[optB88-vdW] rhombohedral LiAgCl2 (space group R3m, rhombohedral): incompressibility = 25 GPa
[PET-OMat-S (machine-learned potential)] tetragonal VFePt3Ni3 (space group P-4m2, tetragonal): incompressibility = 204 GPa
[revPBE] Ni (space group Fm-3m): incompressibility = 180 GPa; vs observed: bulk modulus = 186 GPa (300 K)
[PET-OMat-S (machine-learned potential)] TaRhCo2 (space group P4/mmm): incompressibility = 240 GPa
[MACE-MPA-0 (machine-learned potential)] tetragonal CsTlNb2O7 (space group P4/mmm, tetragonal): incompressibility = 52 GPa
[SevenNet-l3i5 (machine-learned potential)] cubic CsLiMoO4: incompressibility = 32 GPa
[EAM (force field)] tetragonal Ti2CoCu (space group P4/mmm, tetragonal): incompressibility = 122 GPa
[MACE-MPA-0 (machine-learned potential)] tetragonal Hg4SeTe3 (space group P-4m2, tetragonal): incompressibility = 37 GPa
[DFT-PBE] Ge7C (space group P-43m): incompressibility = 71 GPa
[PET-OMat-S (machine-learned potential)] monoclinic CaZrAl8 (space group C2/m, monoclinic): incompressibility = 65 GPa
[PET-OMat-S (machine-learned potential)] monoclinic Al8As7Sb (space group Pm, monoclinic): incompressibility = 66 GPa
[MACE-MPA-0 (machine-learned potential)] Mg3RuC4 (space group Immm): incompressibility = 106 GPa
[DFT-PBE] cubic Cs2NaCrF6 (space group Fm-3m, cubic): incompressibility = 36 GPa
[PBE+D3(BJ)] trigonal Ca2Cl3Br (space group P3m1, trigonal): incompressibility = 17 GPa
[SevenNet-l3i5 (machine-learned potential)] monoclinic Zr2Ta2WRe (space group C2/m, monoclinic): incompressibility = 198 GPa
[PET-OMat-S+D3(BJ) (machine-learned potential)] ε-InSe (space group P-6m2, hexagonal): incompressibility = 29 GPa; vs observed: InSe (3-layer polytype, R3m): bulk modulus = 24 GPa (single crystal, single-crystal X-ray diffraction under pressure)